OFR2 run on chalcopyrite copper gallium selenide finished: volume = 21.4 Å³ per atom [expt.: volume = 21.76 Å³/atom (293 K, diffraction)]